DFT results

Calculations on Hg4MgTe5 (001) [I-4m2] with r2SCAN+rVV10 yield a surface energy per unit area of 0.2 J/m².
With r²SCAN, we obtain for Ni3O6Te [R3] (remark: the magnetic order is undecided) a largest site-resolved magnetic moment of 1.63 μ_B, a magnetisation μ_0M of 0.00 T and a lowest energy among non-FM spin configurations, referenced to FM of -18 meV per magnetic atom. In the lab, it shows an ordered moment of 1.93 μB (for Ni, taken as equal on the three Ni sites, at 1.5 K, by neutron diffraction, on a powder).
With r²SCAN, we obtain for GePt2 [I4/mmm] a rigidity modulus of 57 GPa and a Young's modulus E of 155 GPa.
With a device simulation on DFT inputs, we obtain for Na2S5Si2 [Cmcm] (wavelength: 355, thickness: 2000, diameter: 80, bias: 5, gap: HSE06, bands: semilocal, hole mobility: 0.8) (remark: with an input set by hand) a photodiode hole mobility μ_h of 0.8 cm² V⁻¹ s⁻¹.
Calculations on Ag6O8Te [R-3] with r²SCAN yield a mass per unit volume of 7.20 g/cm³, a formation energy with respect to competing phases of 42 meV/atom and an atomization energy per atom of 3.19 eV/atom.
Calculations on Ba4Nb2O9 [P63/m] with r²SCAN yield a net magnetic moment μ of 0.0 μ_B/atom.
With spin-polarised G₀W₀@r2SCAN, we obtain for Mn2O5Sr2 [Pbam] (start: r²SCAN) an E(lowest empty d) − E_CBM (G0W0, r2SCAN starting point) of 0.00 eV.
With AMSET without the carriers' screening of phonons (r2SCAN's bands fitted to HSE06's, with spin-orbit coupling), we obtain for HgMg3Te4 [P-43m] a relative contribution of polar optical phonons to hole scattering in the pure crystal at 600 K of 94 %, a thermoelectric power factor (PF) anisotropy ratio, best/worst axis, with hole doping optimized for the best axis (AMSET, T = 600 K) of 1.0, an AMSET best-axis power factor S²σ at optimal hole doping at 600 K of 8.0 μW/(cm K²), an AMSET electrical conductivity at 600 K for a hole concentration of 10¹⁹ cm⁻³ of 14 S/cm and an AMSET carrier mobility at a p-type doping level of 10¹⁹ cm⁻³ and T = 600 K of 9 cm² V⁻¹ s⁻¹.
Calculations on Bi2Nb2O9Pb [Cmc21] with Meep, on r2SCAN with the gap of HSE06 yield a wire-grid polarisation extinction ratio for 248 nm light of 10.5 dB and a 248 nm transmittance as a wire-grid polarizer of 57 %.
Calculations on the (021) surface of CaTi2O5 [Cmcm] with r²SCAN yield a valence band maximum below the vacuum level of 5.9 eV.
Calculations on AlGe5NiY2 [Amm2] with r²SCAN yield a mean atomic volume of 19 Å³/atom.
With r²SCAN, we obtain for AsCuLi2 [P63/mmc] a ΔH_f of -0.6 eV/atom.